First-principles data

* TaNb2Ga2C2 (P-3m1): DFT-r2SCAN calculated band-gap energy 0.0 eV
* Y₇SbI₂₄ (R3): DFT-HSE06 calculated band-gap energy 3.4 eV
* BaYSnP₃ (C2/m), spin polarisation off: DFT-r2SCAN calculated band-gap energy 0.5 eV
* Mg4Al6O12Se (I-43m): DFT-HSE06 calculated band-gap energy 5.0 eV
* Sn₂W₈Se₁₃S₁₆ (P1̄): G0W0 with spin-orbit coupling calculated band-gap energy 1.1 eV
* Mg2SnSe4 (I4/mmm): r2SCAN+rVV10 calculated band-gap energy 0.0 eV
* Pt7Al (P4/mbm): DFT-r2SCAN calculated band-gap energy 0.0 eV
* AsP3S6 (P21/m): HSE06+D3 calculated band-gap energy 3.0 eV
* InTe (indium(II) telluride) (P6₃/mmc): DFT-HSE06 calculated band-gap energy 1.1 eV [measured: InTe (P63/mmc): band gap 2.1 eV (film, 1 layer, scanning tunnelling spectroscopy)]
* K₂ZnS₂ (Ibam): DFT-r2SCAN calculated band-gap energy 3.3 eV [measured: optical gap 3.9 eV (powder, diffuse reflectance)]
* Sc₅Hf₃ (P6̄m2): DFT-PBEsol calculated band-gap energy 0.0 eV
* MgZn₂O₃ (Cmc2₁): DFT-HSE06 calculated band-gap energy 3.4 eV [measured: MgZn2O3 (alloy, P63mc): band gap 3.99 eV (film, optical transmission)]